## In2GaF5 in I4mm, -1% uniaxial strain along [110]
DFT (r2SCAN) results
computed minimum direct energy gap: 2.909 eV

## Y2Zn2AsSbO2 in P4mm, on the lattice of La2Zn2AsSbO2
DFT (r2SCAN) results
computed minimum direct energy gap: 0.917 eV

## Ba$_2$ZrS$_2$Te$_2$ in I4/mmm, No. 139
TASK results
computed minimum direct energy gap: 0.628 eV

## boron nitride in Fmm2, No. 42
hybrid DFT (HSE06) results
computed minimum direct energy gap: 5.938 eV
measured: BN (hexagonal (h-BN), P63/mmc): smallest direct gap 6.4 eV (film, 300 K, photocurrent spectroscopy)

## ordered ZrS$_{0.5}$Se$_{1.5}$ in C2/m, No. 12
HSE03 results
computed minimum direct energy gap: 0.944 eV

## LiCuGa$_2$Se$_4$ in I$\bar{4}$2m, No. 121, -0.5% uniaxial strain along [100]
DSH results
computed minimum direct energy gap: 2.161 eV

## ordered Cd$_{0.25}$Zn$_{0.75}$Se$_{0.25}$Te$_{0.75}$ in R3m, No. 160, at 2 GPa
hybrid DFT (HSE06) results
computed minimum direct energy gap: 1.898 eV

## Cs2K2OBr2 in I4/mmm
hybrid DFT (HSE06) results
computed minimum direct energy gap: 2.467 eV

## LaLuV$_2$O$_8$ in I$\bar{4}$m2, No. 119, -0.5% biaxial strain in the (001) plane
DD-r2SCANH results
computed minimum direct energy gap: 5.536 eV

## NaClF$_2$ in C2/m, No. 12
hybrid DFT (HSE06) results
computed minimum direct energy gap: 4.534 eV

## Be$_2$Hg$_2$ZnS$_5$ in I$\bar{4}$m2, No. 119, -1.2% uniaxial strain along [110]
DFT (r2SCAN) results
computed minimum direct energy gap: 1.392 eV

## ordered Ge$_{0.25}$Si$_{0.75}$ in P$\bar{4}$m2, No. 115
GFN1-xTB (tight binding) results
computed minimum direct energy gap: 0.386 eV

## Sr2SnSe3 in P-3m1
HSE12s results
computed minimum direct energy gap: 1.908 eV

## cubic barium fluoride in Fm$\bar{3}$m, No. 225, started as C2/m
SCAN0 results
computed minimum direct energy gap: 9.880 eV
measured: smallest direct gap 11.0 eV (far-UV reflectance)

## potassium tetrabromopalladate in I4/mmm, No. 139
rev-vdW-DF2 results
computed minimum direct energy gap: 1.173 eV
measured: K2PdBr4 (P4/mmm): optical gap 1.82 eV (single crystal, 8 K, optical absorption)

## Y$_2$SeH$_4$ in R$\bar{3}$m, No. 166
WC results
computed minimum direct energy gap: 1.218 eV

## ordered BaSe$_{0.8}$Te$_{0.2}$ in Immm, No. 71
DFT (PBEsol) results
computed minimum direct energy gap: 1.722 eV

## Hg2Zn3S2Te3 in Imm2, -2% uniaxial strain along [100]
DFT (r2SCAN) results
computed minimum direct energy gap: 0.146 eV

## MgGa2PbN4 in I-42m, on the lattice of MgGa2SnN4
DFT (PBEsol) results
computed minimum direct energy gap: 0.708 eV

## ordered Ca$_{0.5}$Ba$_{0.5}$TiO$_3$ in Amm2, No. 38
LC-ωPBE results
computed minimum direct energy gap: 9.588 eV

## GaAl3P3Sb in Cm, -2% uniaxial strain along [010]
HISS results
computed minimum direct energy gap: 1.240 eV
E$_{strained}$ − E$_{unstrained}$: 3.783 meV atom⁻¹
uniaxial normal stress (compression negative): -2.753 GPa

## ordered Hg$_{0.2}$Zn$_{0.8}$Te in I$\bar{4}$m2, No. 119, +2.4% shear strain between [100] and [001]
hybrid DFT (HSE06) results
computed minimum direct energy gap: 1.506 eV
E$_{strained}$ − E$_{unstrained}$: 1.604 meV atom⁻¹
τ$_{shear}$: 0.710 GPa

## NaLuO2 in P63/mmc, +2% uniaxial strain along [1-100], other dimensions held
DFT (LDA) results
computed minimum direct energy gap: 3.207 eV

## YScCu$_2$O$_2$S$_2$ in P4mm, No. 99
HSEsol results
computed minimum direct energy gap: 2.550 eV